Calculated properties

* oxide argyrodite Li6PO5Br: LDA calculated E_g (direct) 5.328 eV
* β-gallium sesquioxide: HSE06 calculated E_g (direct) 4.206 eV; vs experiment: smallest direct gap 4.9 eV (β, ARPES)
* Cs2K3NaH4F2 in C2, +0.5% isotropic strain within the (001) plane: DD-PBE0 calculated E_g (direct) 6.179 eV
* ZrTi2Se6 in R-3, +4.5% biaxial strain in the (0001) plane: MS-B86bl (remark: doubtful: the gap is so narrow that the bands may be crossed or inverted) calculated E_g (direct) 0.261 eV
* KCs4CuO2Se in P4/mmm: GW (G₀W₀@r2SCAN) calculated E_g (direct) 1.925 eV
* lime (CaO): LDA calculated E_g (direct) 3.770 eV; vs experiment: smallest direct gap 6.88 eV (NaCl structure, 2 K, at X)
* KIrTe2 in P-3m1: HSE06 calculated E_g (direct) 1.887 eV
* NaLiTeO4 in I-4, uniaxial [110] strain of +2.4%, laterally clamped: HSE06 calculated E_g (direct) 4.985 eV, energy difference ΔE with respect to the unstrained lattice 1.326 meV/atom, uniaxial stress (+ tensile, − compressive) 1.063 GPa
* Zn2ScAl3O8 in R-3m: HSE06 calculated E_g (direct) 5.478 eV
* CsInO2 in R-3m: PBEsol calculated E_g (direct) 2.171 eV
* ZrSn2C3 in Imm2: TASK calculated E_g (direct) 1.880 eV
* InGa5Se5S in Cm: HSE06+D3(BJ) calculated E_g (direct) 1.752 eV, reciprocal of the direction-averaged inverse hole effective mass 0.290 m_0, shear modulus (VRH average) 23.18 GPa, Hill-averaged Young's modulus 57.54 GPa, VRH Poisson's ratio 0.241
* CsSnF2Br in Cm: DD-PBE0 calculated E_g (direct) 5.100 eV
* chalcopyrite magnesium silicon arsenide, -0.8% isotropic strain within the (100) plane: DD-r2SCANH calculated E_g (direct) 1.908 eV; vs experiment: unstrained MgSiAs2 (I-42d): optical gap 1.83 eV (at an unstated temperature)
* 4H-stannic sulfide, at 6 GPa: DD-RSH-CAM calculated E_g (direct) 2.305 eV; vs experiment: SnS2 (CdI2 type (C6), P-3m1) at ambient pressure: smallest direct gap 2.88 eV (direct transition, optical absorption)
* YSc3O8 in Cm, +0.8% isotropic strain within the (010) plane: r2SCAN0 calculated E_g (direct) 6.603 eV